Computed values

Compound	Symmetry	Functional	Remark	Result	observed
B2NSb	R3m, no. 160	DFT-r2SCAN	doubtful: it includes the strain energy of another functional's geometry	E_f 0.8 eV per atom	-
ordered AlSe0.5S0.5	R3m, no. 160	PBE+D4	-	cell volume per atom 23 Å3/atom	-
GeY2O4	I4/mmm, no. 139	LAK	doubtful: it includes the strain energy of another functional's geometry	E_f -2.4 eV per atom	-
zinc-blende AlP	F-43m	LAK	-	calculated minimum direct band gap 4.401 eV	smallest direct gap 3.62 eV (experimental value from Madelung's handbook)